DFT results

DFT (r2SCAN) predicts that HfPtSr$_2$O$_6$ (No. 225) has a volume of 13.1 Å³/atom. DFT (r2SCAN) predicts that Nb$_2$Ac$_3$N$_5$S$_2$ (No. 139) has a volume of 17.2 Å³/atom. r2SCAN+rVV10 gives Bi$_2$Ca$_3$ (No. 167) a volume of 38.5 Å³/atom. In experiments on Cr2Ti (P63/mmc), the volume is 14.05 Å³/atom (diffraction). DFT (r2SCAN) predicts that C14 Cr$_2$Ti has a volume of 13.2 Å³/atom.